DFT results

orthorhombic Pd2PtB (Pnma) / r2SCAN meta-GGA / V/N 12.9 Å³ per atom
Ni2V2O7 (C2/m) / r2SCAN+rVV10 / V/N 11.5 Å³ per atom [measured: Ni2V2O7 (P21/c): volume 11.33 Å³/atom (diffraction)]
Cs2BaZn4Ga4Sb8O32 (P-4) / DFT (PBEsol) / V/N 12.9 Å³ per atom
Ra2P2S6 (P31m) / r2SCAN+rVV10 / V/N 25.5 Å³ per atom
LaFe2P2 (I4/mmm) / DFT (PBEsol) / V/N 15.3 Å³ per atom
tetragonal Cs2Cd2AsI3 (P-4m2) / r2SCAN+rVV10 / V/N 39.7 Å³ per atom
tetragonal TiTaWGa (P4/nmm) / r2SCAN meta-GGA / V/N 16.4 Å³ per atom
K3Cu(CN)4 (R3c) / r2SCAN+rVV10 / V/N 18.4 Å³ per atom
KVB2O6 (Cmc21) / r2SCAN meta-GGA / V/N 13.5 Å³ per atom
Sm5TlSi2 (I4/mcm) / r2SCAN+rVV10 / V/N 27.0 Å³ per atom
monoclinic Sr2Ru3O8 (C2/m) / r2SCAN+rVV10 / V/N 13.7 Å³ per atom
rhombohedral Tl8TiO6 (R-3) / r2SCAN+rVV10 / V/N 21.0 Å³ per atom
triclinic Li16Zn8Al16Se39 (P1) / r2SCAN+rVV10 / V/N 22.9 Å³ per atom
trigonal Hf3SnS8 (P-3m1) / r2SCAN+rVV10 / V/N 22.7 Å³ per atom
monoclinic Cu2TiO3 (C2/m) / r2SCAN meta-GGA / V/N 11.5 Å³ per atom
cubic rubidium aluminate (Fd-3m) / r2SCAN meta-GGA / V/N 16.1 Å³ per atom [measured: volume 15.47 Å³/atom (diffraction)]
rhombohedral NiMn2TiO6 (R-3) / r2SCAN+U / V/N 10.2 Å³ per atom
orthorhombic Sc4SbS2 (Cmcm) / r2SCAN meta-GGA / V/N 20.4 Å³ per atom
orthorhombic BaLa4Cu4Au (Cmcm) / DFT (PBEsol) / V/N 25.3 Å³ per atom
cubic Li6OTe2 (Fm-3m) / r2SCAN meta-GGA / V/N 17.6 Å³ per atom
orthorhombic GeAs2O5 (Pbcn) / r2SCAN meta-GGA / V/N 12.2 Å³ per atom
Ba2PdSi (P21/m) / r2SCAN meta-GGA / V/N 31.7 Å³ per atom
LaY7O12 (C2/c) / HSE06 hybrid DFT / V/N 15.2 Å³ per atom
arsenopyrite-type RuSbS / r2SCAN+rVV10 / V/N 18.3 Å³ per atom
trigonal NaCuTa2N4 (P-3m1) / r2SCANh / V/N 12.1 Å³ per atom
triclinic As6S5 (P1) / r2SCAN+rVV10 / V/N 25.6 Å³ per atom
In4GeTe4 (I-43m) / r2SCAN+rVV10 / V/N 36.2 Å³ per atom
MgIn2S4 (Fd-3m) / r2SCAN+rVV10 / V/N 22.3 Å³ per atom [measured: volume 21.80 Å³/atom (diffraction)]
Sr2SbO2(PO4) (Cmc21) / r2SCAN meta-GGA / V/N 16.0 Å³ per atom
trigonal Bi2Te (P-3m1) / r2SCAN+rVV10 / V/N 35.0 Å³ per atom
orthorhombic CdBeS2 (Pna21) / HSE06 hybrid DFT / V/N 19.1 Å³ per atom
hexagonal BaAgGe (P63/mmc) / r2SCAN meta-GGA / V/N 28.9 Å³ per atom